| Compound | Space group | System | Method | Remark | Result | observed |
|---|---|---|---|---|---|---|
| hexagonal TaW2C3 | P-6m2 | - | DFT-r2SCAN | - | mean density of states in a window of roughly ±0.4 eV centred on EF 0.352 states/eV per atom | - |
| epsilon-triiron nitride | - | - | DFT-r2SCAN | - | mean density of states in a window of roughly ±0.4 eV centred on EF 0.683 states/eV per atom; spin polarization near the Fermi level -30.61 %; maximum site-projected spin moment 2.515 μB | ordered moment 2.2 μB (powder, for Fe, 4.2 K, time-of-flight neutron diffraction) |
| cubic Pb2RuFeO6 | Fm-3m | - | DFT-PBE | not the ground state; doubtful | mean density of states in a window of roughly ±0.4 eV centred on EF 0.458 states/eV per atom | - |
| L10 NiPt | P4/mmm | - | DFT-PBEsol | - | mean density of states in a window of roughly ±0.4 eV centred on EF 1.471 states/eV per atom; spin polarization near the Fermi level -34.49 %; maximum site-projected spin moment 0.649 μB; isotropically averaged Drude plasma energy 7.127 eV; Drude ħω_p (ab-plane component) 7.262 eV; intraband plasma energy for polarisation parallel to the c axis 6.849 eV | Ni0.5Pt0.5 (alloy, Fm-3m): ordered moment 0.28 μB (for Ni, magnetic diffuse neutron scattering) |
| NbSSe | P-6m2 | neutral Nb vacancy (site 1 of 3), 36-atom cell | PBE+D3(BJ) | - | mean density of states in a window of roughly ±0.4 eV centred on EF 0.688 states/eV per atom | - |
| hexagonal NbMo3S8 | P-6m2 | - | DFT (LDA) | - | mean density of states in a window of roughly ±0.4 eV centred on EF 0.189 states/eV per atom | - |
| monoclinic ordered Sn0.25Si0.25Ge0.5 | Pm | carbon dopant on a germanium site (C_Ge) (site 2 of 6), 1 in every 12 substituted | DFT (LDA) | - | mean density of states in a window of roughly ±0.4 eV centred on EF 0.066 states/eV per atom | - |
| anti-ThCr2Si2-type La2BiO2 | - | - | SCAN | - | mean density of states in a window of roughly ±0.4 eV centred on EF 0.156 states/eV per atom | - |
| SnPbGe2 | Pm | - | DFT-r2SCAN | - | mean density of states in a window of roughly ±0.4 eV centred on EF 0.173 states/eV per atom; maximum phonon frequency at Γ (simulation cell) 245.5 1/cm | - |
| NbWS4 | P-6m2 | - | TPSS | - | mean density of states in a window of roughly ±0.4 eV centred on EF 0.358 states/eV per atom | - |
| tetragonal tungsten digermanide | I4/mmm | molybdenum dopant on a tungsten site (Mo_W), 1 in every 9 substituted | DFT-PBE | - | mean density of states in a window of roughly ±0.4 eV centred on EF 0.281 states/eV per atom | - |
| orthorhombic Ag5CuSn2 | Pmm2 | neutral silver vacancy (V_Ag) (site 1 of 3), simulation box of 32 atoms | DFT-PBE | - | mean density of states in a window of roughly ±0.4 eV centred on EF 0.278 states/eV per atom | - |